Q: What does r²SCAN+rVV10 give for a sheet of BiSbS3 (R3m) (3 layers) (remark: doubtful)?
A: The EA is 5.13 eV.

Task: estimate the r2SCAN result for In5AlP4As2 (P3m1).
Answer: a-axis lattice constant 4.163 angstrom and unit-cell parameter c 20.54 angstrom

Task: estimate the LDA result for the (11-20) facet of Ca<sub>2</sub>NH (P-3m1) (film 10.4 angstroms in thickness).
Answer: EA 1.83 eV

Q: What does r2SCAN give for the (11-20) surface of As2K4Zn (No. 166) (8.5 Å slab) (remark: doubtful: it includes the strain energy of another functional's geometry)?
A: The surface energy σ is 0.35 J m-2.

Q: What does PBEsol give for B incorporated on the C sublattice (site 2 of 2) in NbTa<sub>2</sub>C<sub>3</sub> (C2/m) (1 out of 15)?
A: The ΔE<sub>sub</sub> is 0.09 eV.

Q: What does HSE06@PBE give for the (11-20) facet of CuPt-ordered Ga<sub>2</sub>PAs (film 4.0 angstroms in thickness)?
A: The ionization energy is 5.36 eV.

Task: estimate the LDA result for the (100) surface of HfO2 (P42/nmc) (5.3 Å film).
Answer: surface energy σ 2.12 J m-2

Q: What does WC give for GaB<sub>3</sub>Sb<sub>2</sub>P<sub>2</sub> (Cmm2)?
A: The maximum phonon frequency at Γ (simulation cell) is 632.6 1/cm and the energy of mixing ΔE<sub>mix</sub> (reference states: GaB<sub>3</sub>P<sub>4</sub> and GaB<sub>3</sub>Sb<sub>4</sub>, both in space group P-43m) is 99.25 meV per atom.

Task: estimate the PBEsol result for RbAsO3 (Pm-3m).
Answer: a-axis lattice constant 3.878 angstrom, ρ<sub>calc</sub> 5.934 g/cm^3, mean nearest-neighbour (NN) spacing 2.100 angstrom and mean nearest-neighbour (NN) distance of arsenic for a coordination number of 6 1.939 angstrom

Q: What does PBE+D3(BJ) give for a sheet of Nb<sub>2</sub>SnS<sub>6</sub> (C2/m) (1 ML)?
A: The heat of formation is -0.74 eV/atom.

Q: What does MACE-MPA-0 (machine-learned potential) give for Cd<sub>3</sub>Li (Pm-3m)?
A: The G<sub>H</sub> is 15.32 GPa, the Young's modulus (Voigt–Reuss–Hill average) is 40.29 GPa, the mixing energy relative to Li and Cd in the Fm-3m structure is -178.1 meV per atom, the Hill-averaged Poisson ratio is 0.315, the speed of sound (longitudinal, polycrystalline) is 2.864 km s⁻¹ and the v<sub>t</sub> (polycrystal) is 1.488 km s⁻¹.

Q: What does optB86b-vdW give for a sheet of PtSn<sub>2</sub>S<sub>3</sub>Se<sub>3</sub> (Cm) (2 monolayers) (remark: doubtful)?
A: The EA is 4.95 eV.

Task: estimate the PBEsol result for AlGaO<sub>3</sub> (R3c).
Answer: heat of formation -2.55 eV/atom

Task: estimate the PBE result for a sheet of TaAsBr.
Answer: a-axis lattice constant 3.494 angstrom and out-of-plane distance between the outermost atoms 3.447 angstrom

Q: What does PBEsol give for Ni2Ge (P63/mmc)?
A: The mean atomic volume is 11.4 Å3/atom.

Q: What does PBE+D3(BJ) give for SiSe<sub>2</sub> (Ibam)?
A: The heat of formation is -0.38 eV/atom.
As measured, SiSe2 (Ibam) has a formation enthalpy of -180 kJ/mol, or -0.61 eV/atom (298 K, thermochemical tables).

Task: estimate the HSE06@PBE result for a sheet of Ga<sub>2</sub>SeS.
Answer: computed electronic band gap 2.92 eV

Q: What does r2SCAN give for Ga<sub>4</sub>B<sub>2</sub>Sb<sub>5</sub>P (P1) (remark: doubtful: it includes the strain energy of another functional's geometry)?
A: The energy of mixing ΔE<sub>mix</sub> (reference states: Ga<sub>2</sub>BP<sub>3</sub> and Ga<sub>2</sub>BSb<sub>3</sub>, both in space group Cc) is 49.07 meV per atom.

Task: estimate the PBEsol result for Cd<sub>4</sub>Te<sub>3</sub>Se (P6<sub>3</sub>mc).
Answer: heat of formation -0.38 eV/atom

Task: estimate the LDA result for Sn incorporated on the Sb sublattice (site 2 of 7) in GaIn<sub>7</sub>AsSb<sub>7</sub> (P1) (1 out of 14).
Answer: computed electronic gap between occupied and empty levels 0.000 eV

Task: estimate the r2SCAN result for Se incorporated on the As sublattice (next to 4 Ga) in Ga<sub>5</sub>InAs<sub>2</sub>Sb<sub>4</sub> (P3m1) (1 out of 6).
Answer: a-axis lattice constant 4.312 angstrom, unit-cell parameter c 20.94 angstrom, average of the 4 shortest interatomic distances from the doping site 2.667 angstrom and lattice volume change on a per-atom basis 0.906 %

Q: What does SevenNet-0 (machine-learned potential) give for wurtzite CdTe (P63mc)?
A: The mean atomic volume is 36.4 Å3/atom.
When CdTe (F-43m) is measured, the volume is 34.01 Å³/atom (diffraction).

Task: estimate the PET-MAD-S 1.6 (machine-learned potential) result for Hg2SSe (P3m1).
Answer: mean atomic volume 28.0 Å3/atom

Task: estimate the PBE result for the (110) facet of CsCl-type RbBr (Pm-3m) (film 11.5 angstroms in thickness) (remark: doubtful: it includes the strain energy of another functional's geometry).
Answer: surface energy σ 0.12 J m-2

Q: What does PBE give for Cl incorporated on the Se sublattice in SnSiS<sub>2</sub>Se<sub>2</sub> (C2) (with 10% chlorine)?
A: The computed widest gap in the density of states around E<sub>F</sub> is 0.924 eV and the computed electronic gap between occupied and empty levels is 0.191 eV.

Q: What does PBEsol give for InBP<sub>2</sub> (P3m1)?
A: The mean atomic volume is 17.7 Å3/atom.

Task: estimate the vdW-DF-C09 result for the (110) facet of B1 KH (film 15.9 angstroms in thickness).
Answer: EA 0.41 eV

Task: estimate the PBE result for the (010) facet of orthorhombic FeSe<sub>2</sub> (film 14.5 angstroms in thickness) (remark: doubtful).
Answer: ionization energy 4.91 eV

Task: estimate the PET-MAD-S 1.6 (machine-learned potential) result for the (010) facet of In<sub>4</sub>P<sub>3</sub>As (Cm) (film 8.4 angstroms in thickness).
Answer: surface energy σ 0.59 J m-2

Task: estimate the PBEsol result for the (11-20) surface of WAlN2 (P3m1) (4.5 Å film).
Answer: surface energy σ 1.78 J m-2

Task: estimate the PBEsol result for the (100) facet of CoMnCaP<sub>2</sub> (I-4m2) (film 3.8 angstroms in thickness) (remark: doubtful).
Answer: vacuum work function 4.11 eV

Q: What does PBE+D3(BJ) give for In incorporated on the Mo sublattice (site 4 of 4) in Mo<sub>4</sub>Se<sub>3</sub>Te<sub>5</sub> (Pm) (with 12.5% indium)?
A: The a-axis lattice constant is 6.201 angstrom, the b is 3.435 angstrom, the unit-cell parameter c is 12.99 angstrom, the average of the 8 shortest interatomic distances from the doping site is 2.898 angstrom and the lattice volume change on a per-atom basis is 2.614 %.